Simulation summary

| compound | space group | case | method | remark | result | experimental value |
|---|---|---|---|---|---|---|
| cubic PdIn | Pm-3m | at 7.5 GPa | GGA-PBE | - | density of states within about 0.2 eV of the Fermi level 0.346 states/eV per atom; mean Fermi velocity 10.47 10⁵ m/s | - |
| gallium monoselenide (GaSe) | - | two-dimensional structure | PBE+D3 | - | hole mass (harmonic mean over directions) 0.450 m_e | - |
| orthorhombic InGaPAs | Pmm2 | ε_biax = +1.5% in the (001) plane, all other strains zero | MACE-MPA-0+D3(BJ) (machine-learned potential) | without LO-TO splitting | highest zone-center phonon 308 cm-1 | - |
| tetragonal NaCuO | I4/mmm | - | RPBE | doubtful: it includes the strain energy of another functional's geometry | formation energy -0.96 eV/atom | - |
| tetragonal Pb2HfNbO6 | P4/mmm | biaxial ε∥ = -1.2%, (110) plane | GGA-PBEsol | - | volume 13.3 Å³/atom | - |
| GaBNP | P3m1 | - | GGA-PBEsol | without LO-TO splitting | highest zone-center phonon 899 cm-1 | - |
| GeSb2Te4 | - | sheet | GGA-PBE | doubtful | ionization potential 4.51 eV | - |
| rhombohedral ScInO3 | R32 | biaxial ε∥ = -3%, (0001) plane | GGA-PBE | - | strain normal to the (0001) plane 2.981 % | - |
| tetragonal RuFe2Ni | P4/mmm | - | SevenNet-0 (machine-learned potential) | - | formation energy 0.04 eV/atom | - |
| monoclinic HfZrI8 | P2 | - | GGA-PBE | - | calculated smallest direct gap 1.900 eV | - |
| Sn2S3Se | - | sheet | SevenNet-l3i5 (machine-learned potential) | - | formation energy -0.37 eV/atom | - |
| β-stannous sulfide | - | - | DFT-LDA | - | formation energy -0.56 eV/atom | SnS (herzenbergite, Pnma): formation enthalpy = -24 kcal/mol |
| trigonal CdHgZnS3 | P3m1 | ε_biax = +2% in the (0001) plane, all other strains zero | PET-MAD-S 1.6 (machine-learned potential) | without LO-TO splitting | highest zone-center phonon 308 cm-1 | - |
| orthorhombic In2ClI | Amm2 | ε_biax = +3.6% in the (001) plane, all other strains zero | GLLB-SC | - | calculated band gap 2.29 eV | - |
| rock-salt strontium monosulfide | Fm-3m | +2% [001] uniaxial strain | LAK | - | volume 28.4 Å³/atom | unstrained SrS (Fm-3m): volume = 27.27 Å³/atom (diffraction) |
| CuNi7 | Fm-3m | - | AM05 | - | magnetic moment 0.48 μB/atom | - |
| ZrAgZnC2 | I-4m2 | at 1.5 GPa | r²SCAN | - | density of states within about 0.2 eV of the Fermi level 0.404 states/eV per atom | - |
| KTcO4 | I41/a | at 3 GPa | HSE | - | calculated smallest direct gap 4.667 eV | - |
| orthorhombic Hf2Ti3SiCN3 | Imm2 | at 1.5 GPa | GGA-PBEsol | - | volume 12.4 Å³/atom | - |
| orthorhombic SnSiO4 | Cmmm | ε_biax = +2.4% in the (001) plane, all other strains zero | GGA-PBEsol | - | calculated smallest direct gap 1.612 eV | - |
| ScInGa2O6 | Cm | - | GGA-PBE | doubtful: it includes the strain energy of another functional's geometry | formation energy -2.06 eV/atom | - |
| Ge2SSe | - | two-dimensional structure | GGA-PBE | doubtful | ionization potential 4.36 eV | - |
| tetragonal GaBP2 | P-4m2 | - | GGA-PBEsol | - | volume 15.5 Å³/atom | - |
| orthorhombic cesium triiodogermanate (CsGeI3) | Pnma | - | HSE06@PBE | - | calculated smallest direct gap 3.035 eV | CsGeI3 (R3m): band gap = 1.6 eV |
| hexagonal V4P2O | P-6m2 | - | DFT-LDA | doubtful: it includes the strain energy of another functional's geometry | formation energy -0.97 eV/atom | - |
| tetragonal MnFePtNi | P4mm | biaxial ε∥ = -1.6%, (110) plane | MACE-MPA-0 (machine-learned potential) | - | energy relative to the unstrained cell 6.323 meV/atom; mean in-plane stress, positive in tension -4.886 GPa | - |
| δ-TiH2 | Fm-3m | - | PW91 | - | mean Fermi velocity 1.907 10⁵ m/s | - |
| orthorhombic barium monogermanide (BaGe) | Cmcm | +2% [001] uniaxial strain | PET-OMat-S (machine-learned potential) | - | volume 34.6 Å³/atom | unstrained BaGe (Cmcm): volume = 32.45 Å³/atom (diffraction) |
| trigonal In3Ga4AlSe8 | P3m1 | -1% [1-100] uniaxial strain | PBE+D3(BJ) | - | volume 26.1 Å³/atom | - |
| cubic GeIn | Pm-3m | using the PdIn cell parameters | r²SCAN | - | density of states within about 0.2 eV of the Fermi level 0.428 states/eV per atom; mean Fermi velocity 14.61 10⁵ m/s | - |
| monoclinic LuIn3O6 | Cm | - | LAK | - | calculated smallest direct gap 2.346 eV | - |
| AgSbSe2 | P3m1 | at 2 GPa | AM05 | - | volume 28.0 Å³/atom | - |